Calculated properties

DFT-PBEsol predicts that HgCd2Mg2Te5 (space group Cm, monoclinic) (under biaxial strain of +1% in the (001) plane) has a theoretical minimum direct energy gap of 0.891 eV.

DFT-HSE06 predicts that SnGeSi3 (space group C2/m, monoclinic) has a theoretical minimum direct energy gap of 1.160 eV.

DFT-HSE06 predicts that InCd2SbO6 (space group R3, rhombohedral) (with the lattice vectors of Mg2InSbO6) has a theoretical minimum direct energy gap of 3.317 eV.

DFT-HSE06 predicts that SrB2PbO6 (space group R-3, rhombohedral) has a theoretical minimum direct energy gap of 4.451 eV.

DFT-HSE06 gives lithium hexafluorotitanate (Li2TiF6) (space group P4_2/mnm, tetragonal) (under biaxial strain of +1.6% in the (100) plane) a theoretical minimum direct energy gap of 6.689 eV.

OFR2 gives lead metastannate (PbSnO3) (space group R-3c, rhombohedral) (at 6 GPa) a theoretical minimum direct energy gap of 2.688 eV. In the lab, PbSnO3 (Fd-3m) at ambient pressure shows a band gap of 2.8 eV (powder, UV-vis diffuse reflectance).

r²SCAN+SOC gives La6UO12 (space group R-3) (+1.5% biaxial strain in the (0001) plane, other dimensions held) a theoretical minimum direct energy gap of 2.134 eV.

HSE06+D3 gives C12H14Cl2N2O8 (space group P-1, triclinic) (at 3 GPa) a theoretical minimum direct energy gap of 4.753 eV.

DD-RSH-CAM predicts that SnZrPb2O6 (space group Pmm2, orthorhombic) (under biaxial strain of +2% in the (001) plane) has a theoretical minimum direct energy gap of 4.521 eV.

DFT-HSE06 gives Ag2HgSnSTe3 (space group Cm) (+1.6% biaxial strain in the (010) plane, other dimensions held) a theoretical minimum direct energy gap of 0.427 eV.

HSE06+D3(BJ) gives C5H4N2O2 (space group P2_1/m, monoclinic) (at 2 GPa) a theoretical minimum direct energy gap of 4.291 eV.

DFT-HSE06 predicts that La2YO4Cl (space group P4/mmm, tetragonal) has a theoretical minimum direct energy gap of 4.553 eV.

DFT-HSE06 gives Sb2SnTeSe4 (space group P1, triclinic) a theoretical minimum direct energy gap of 1.792 eV.

PBE0 predicts that CuAg3Cd2Ge2S2Te6 (space group P1) has a theoretical minimum direct energy gap of 1.355 eV.

GW (G0W0 from HSE06) gives RbIrS2 (space group P-3m1) a theoretical minimum direct energy gap of 2.671 eV.

DFT-HSE06 predicts that Cs3K2AuBi2 (space group R-3m) has a theoretical minimum direct energy gap of 1.289 eV.